formula  symmetry  system  theory  remark  result  measured
Ni₈Pd  I4/mmm  -  EAM (force field)  -  V/N 11.4 Å³/atom  -
Ba₂O₆ScZr  Fm-3m  -  DFT-LDA  without LO-TO splitting  highest-frequency Γ mode without LO–TO splitting 766 cm-1  -
Sc2HfZrN2O4  C2  -  GGA-PBEsol  -  conduction-band effective mass 0.57 m₀  -
VCuPd2  I-4m2  -  GGA-PBEsol  -  calculated energy band gap 0.00 eV  -
CaGaIr₂Y  Imm2  +3% shear deformation between [001] and [100]  optB88-vdW  -  density of states N(E) averaged over approximately E_F ± 0.2 eV 0.544 states/eV per atom  -
strontium tungsten oxide  P2/c  -  HSE06+BSE  -  binding energy of the first direct exciton 1.628 eV; lowest bright exciton energy 3.525 eV; refractive index n at 589 nm with electron-hole interaction 2.042  SrWO4 (scheelite, I41/a): refractive index 1.8853 (single crystal, at 589.3 nm, along c, minimum deviation prism)
Cu₆GaGe  P-6m2  -  r²SCAN+SOC  -  density of states N(E) averaged over approximately E_F ± 0.2 eV 0.305 states/eV per atom  -
C40 tantalum disilicide  -  -  HSE  -  V/N 14.4 Å³/atom  volume 14.47 Å³/atom (diffraction)
TaNi5  Cmmm  -2.25% biaxial strain in the (001) plane, other dimensions held  PET-OMat-S (machine-learned potential)  -  E_strain 18.17 meV atom⁻¹; mean in-plane normal stress in the tension-positive convention -11.62 GPa  -
GaO₇Si₂Y  C2  -  TASK  -  calculated energy band gap 6.42 eV  -
bismuth orthoniobate  Cmc2₁  -  SevenNet-l3i5 (machine-learned potential)  -  minimum optical phonon frequency ω_min at the Γ point (imaginary modes negative) -94.74 cm-1  -
zirconium orthogermanate  Pmn2₁  lattice fixed to that of TiGeO₄  HISS+SOC  -  calculated E_g^dir 5.499 eV  -
AlCa₂Sn₃  P1  -  r²SCAN  -  density of states N(E) averaged over approximately E_F ± 0.4 eV 0.438 states/eV per atom  -
L12 CrPt3  Pm-3m  -0.75% biaxial strain in the (001) plane  PET-OMat-S (machine-learned potential)  -  V/N 14.9 Å³/atom  unstrained CrPt3 (Pm-3m): volume 14.52 Å³/atom (diffraction)
Co₃Ga₄Mn  P4/mmm  +1% [001] uniaxial strain  r²SCAN  -  net spin moment 0.57 Bohr magnetons per atom  -
As₂Ga₇N₅  R3m  -  r²SCAN  -  density of states N(E) averaged over approximately E_F ± 0.4 eV 0.092 states/eV per atom  -
AsGaIn₂Sb₂  P-4m2  at 8 gigapascals  r²SCAN  -  V/N 27.3 Å³/atom  -
BaGa₂N₄Si  I-42m  -  PET-MAD-S 1.6 (machine-learned potential)  -  bulk modulus K 146 GPa  -
AlAs₂In₃Sb₂  Pmm2  uniaxial [010] strain of +3%, laterally clamped  GGA-PBEsol  -  minimum optical phonon frequency ω_min at the Γ point (imaginary modes negative) 37.00 cm-1  -
Pd2RhIn3  P-3m1  -  r²SCAN  -  mass per unit volume 10.68 g/cm3; mean NN distance 2.791 Å; unit-cell parameter a 4.596 Å; unit cell dimension c 5.609 Å; average distance from the Rh site to its 8 nearest neighbors 2.806 Å  -
RuW₇  C2/m  -  HSE  -  V/N 15.5 Å³/atom  -
In₂La₃Zn  P4/mmm  +2.25% biaxial strain parallel to (001)  PET-MAD-S 1.6 (machine-learned potential)  -  E_strain 1.561 meV atom⁻¹; mean in-plane normal stress in the tension-positive convention 0.417 GPa  -
Pb2SeTe  P4/nmm  -  HSE  -  calculated E_g^dir 0.826 eV  PbSe0.5Te0.5 (alloy, Fm-3m): band gap 0.3 eV (300 K, optical gap)
Au₂GeS₃  Cmc2₁  -  GGA-PBEsol  -  transverse sound velocity v_t of the polycrystalline aggregate 1.057 km s⁻¹; Debye characteristic temperature from elastic data 121.5 K  -
Cu₂HfS₄Zn  I-42m  +1.6% biaxial strain parallel to (001)  DFT-LDA  -  calculated energy band gap 1.10 eV  -
TaTi₂W₅  C2/m  +4.5% biaxial strain parallel to (001)  r²SCAN+SOC  -  density of states N(E) averaged over approximately E_F ± 0.2 eV 0.794 states/eV per atom; E_strain 59.57 meV atom⁻¹; mean in-plane normal stress in the tension-positive convention 13.49 GPa  -
BiK₂O₆Ru  Fm-3m  -  SevenNet-0 (machine-learned potential)  without LO-TO splitting  highest-frequency Γ mode without LO–TO splitting 666 cm-1  -
I₅In₄Rb  I4/m  +0.75% biaxial strain parallel to (001)  PBE0+SOC  without LO-TO splitting  highest-frequency Γ mode without LO–TO splitting 99 cm-1  -
AsAuCu₂Se₄  I-42m  -  TM  -  density of states N(E) averaged over approximately E_F ± 0.4 eV 0.301 states/eV per atom  -
antiperovskite Sr3SnO  Pm-3m  -  GGA-PBEsol  -  ΔE_f -1.59 eV/atom  -
Ba₃S₂Te  P-3m1  -  HSE  -  calculated energy band gap 2.24 eV  -
Cd₄HgS₅  R3m  at 8 gigapascals  AM05  -  V/N 22.8 Å³/atom  -